KCaAs in P4/nmm, (100) surface, 12.7 Å film
functional: HSE06
calculated lowest direct bandgap: 1.596 eV

Ba3Pb5O8 in I4mm, No. 107
functional: SevenNet-0+D3(BJ) (machine-learned potential)
ΔEf: -1.70 eV/atom

VCu2 in P6/mmm
functional: LDA
calculated Eg: 0.00 eV

ordered InAs0.375Sb0.625 in P-1, No. 2, Te_Sb center (site 3 of 3), 10% Te
functional: HSE06
DOS near EF (about ±0.4 eV): 0.434 states/eV per atom

Au3Ag4 in C2/m, (001) surface, 12.5 Å film
functional: r2SCAN
surface energy γ: 0.90 J/m²

YSc2N3 in Pmmn, Al substituting for Sc (site 1 of 2), 1 in 8
functional: HSE12s
calculated largest gap near EF: 1.179 eV
calculated E_LUMO − E_HOMO: 1.179 eV

WNiAl in Cmmm, No. 65
functional: r²SCAN+rVV10
V/N: 13.4 Å3/atom

TaMn2Ge in P4/mmm, Pb substituting for Ta, 1 in 8
functional: r2SCAN
DOS near EF (about ±0.4 eV): 0.752 states/eV per atom
net spin magnetic moment per cell: 31.18 Bohr magnetons
maximum local spin moment: 2.471 Bohr magnetons

B2PSb in R3m, No. 160, (11-20)-oriented surface, 6.9 Å film
functional: rev-vdW-DF2
conduction band minimum below the vacuum level: 4.88 eV

HfTaSe in P4/nmm, No. 129, Mo_Ta center, 1 in 8
functional: MS-B86bl
remark: doubtful: it includes the strain energy of another functional's geometry
substitution energy: -0.12 eV

orthorhombic LaGaO3 in Pnma, Hg substituting for Ga, 1 in 8
functional: HSE06
lattice parameter a: 5.633 Å
unit-cell parameter b: 7.836 Å
c: 5.554 Å
average nearest-neighbor distance at the 6-coordinate dopant site: 2.190 Å
ΔV/V (per-atom volumes): 3.952 %

YLu2AlN in P4/mmm
functional: PBEsol
DOS near EF (about ±0.4 eV): 0.385 states/eV per atom
E_mix (ref. Y3AlN and Lu3AlN, both Pm-3m): 5.527 meV atom⁻¹

CsLiCuAgBr4 in C2, No. 5
functional: BLYP
V/N: 34.8 Å3/atom

Ba2CaPd3Bi4 in P-4m2, No. 115, Pd_Bi[0] center (site 2 of 3), 30-atom cell
functional: r2SCAN
average outward displacement of the defect's nearest neighbors: -0.012 Å
maximum host-atom displacement: 0.150 Å

BaCu2P4 in Fddd, (010) surface, 5.0 Å film
functional: HSE12s
VBM depth below vacuum: 3.87 eV

UV2O6 in C2/m, No. 12
functional: r2SCAN
remark: doubtful
DOS near EF (about ±0.4 eV): 0.614 states/eV per atom
spin polarization P close to the Fermi level: 99.98 %

ZrHg in P4/mmm, No. 123
functional: r2SCAN
DOS near EF (about ±0.4 eV): 0.916 states/eV per atom
C11: 113.5 GPa
C12: 115.2 GPa
C13: 96.63 GPa
C33: 162.9 GPa
C44: 70.13 GPa

UGe3 in Pm-3m, No. 221, (111)-oriented surface, 4.8 Å film
functional: PBEsol+SOC
calculated Eg: 0.00 eV
observed: bulk UGe3 (Pm-3m): band gap 0 eV (a metal, no gap)

FeCoAl in P3m1, No. 156, Fe_Co[0] center (14-fold site), 36-atom cell
functional: r²SCAN+rVV10
DOS near EF (about ±0.4 eV): 0.644 states/eV per atom
spin polarization P close to the Fermi level: -39.04 %
net spin magnetic moment per cell: 40.35 Bohr magnetons
maximum local spin moment: 2.824 Bohr magnetons

Ti3VC2Sb2 in P3m1, No. 156, (11-20)-oriented surface, 8.0 Å film
functional: PET-OMAD-S (machine-learned potential)
surface energy γ: 1.98 J/m²

Mg2RuGa in P63/mmc, No. 194, (10-10)-oriented surface, 14.9 Å film
functional: HSE06
remark: doubtful: it includes the strain energy of another functional's geometry
surface energy γ: 1.54 J/m²

Mg3CdSn2O8 in C2/m, No. 12, V_O[0] center (next to 1 Cd, 1 Mg and 2 Sn), 28-atom cell
functional: GW (G₀W₀@r²SCAN)
calculated largest gap near EF: 2.384 eV
calculated E_LUMO − E_HOMO: 2.384 eV

Sc2InGaN4 in Pmmm, No. 47, C_N center (next to 2 Ga and 4 Sc), 1 in 16
functional: PET-OMat-S (machine-learned potential)
substitution energy: 3.41 eV

rhombohedral beta-CuCNS, Sb_S center, 1 in 8
functional: mBEEF
remark: doubtful: it includes the strain energy of another functional's geometry
substitution energy: 1.74 eV

BaIrGa6 in P4/mmm, No. 123
functional: vdW-DF-C09
DOS near EF (about ±0.4 eV): 0.394 states/eV per atom

Y6Ga2Al in P-62m, No. 189
functional: PBEsol
DOS near EF (about ±0.4 eV): 1.265 states/eV per atom

barium tungstate in P21/m, No. 11, (001)-oriented surface, 14.6 Å film
functional: HSE06
conduction band minimum below the vacuum level: 2.86 eV

Li2CaBr4 in C2/m, No. 12, (110)-oriented surface, 8.1 Å film
functional: HSE06
VBM depth below vacuum: 7.82 eV

dihafnium nitride in P-3m1, No. 164, (10-10)-oriented surface, 13.9 Å film
functional: v2-sregTM
calculated Eg: 0.00 eV

Sr2GeO4 in P21/m, (110) surface, 7.9 Å film
functional: PBEsol
VBM depth below vacuum: 4.09 eV

Rb2PdBr4Cl2 in I4/mmm, No. 139
functional: rev-vdW-DF2
remark: doubtful: it includes the strain energy of another functional's geometry
ΔEf: -1.31 eV/atom

Ba2VS4 in P21/m
functional: PET-OMat-S (machine-learned potential)
bulk modulus B0: 27 GPa